| Crystal | Space group | expt. | Method | V/N [Å³ per atom] |
|---|---|---|---|---|
| LiPdRhF6 | R3 | - | DFT (PBE) | 13.1 |
| LiPbOBr | P4/nmm | - | r2SCAN meta-GGA | 23.4 |
| OsSbAs | Pmn2_1 | - | r2SCAN meta-GGA | 19.3 |
| CaCs2F4 | I4/mmm | - | DFT (PBE) | 22.4 |
| FeBa2O4 | C2/m | - | r2SCAN meta-GGA | 17.2 |
| CdPoO3 | R-3 | - | r2SCAN+rVV10 | 15.0 |
| Pd2P2O7 | C2/m | - | DFT (PBEsol) | 15.0 |
| InBF4 | F-43m | InBF4 (Pnma): volume 16.09 Å³/atom (diffraction) | r2SCAN meta-GGA | 16.5 |
| Zr3Pb2Rb4O7 | P-1 | - | r2SCAN meta-GGA | 25.7 |
| Mg2Ni3P | R-3m | - | r2SCAN meta-GGA | 12.6 |
| AgCd2GaTe4 | I-42m | - | HSE06 hybrid DFT | 33.1 |
| Ra2YInO5 | P21/m | - | r2SCAN meta-GGA | 18.7 |
| rorisite (CaClF) | - | volume 17.23 Å³/atom (diffraction) | r2SCAN+rVV10 | 16.8 |
| CuMn2LiAs2 | P4/nmm | - | r2SCAN meta-GGA | 16.2 |
| PbO2 | Pnma | PbO2 (P42/mnm): volume 13.88 Å³/atom (diffraction) | r2SCAN meta-GGA | 14.7 |
| RbBe4As3 | P4/mmm | - | r2SCAN meta-GGA | 18.0 |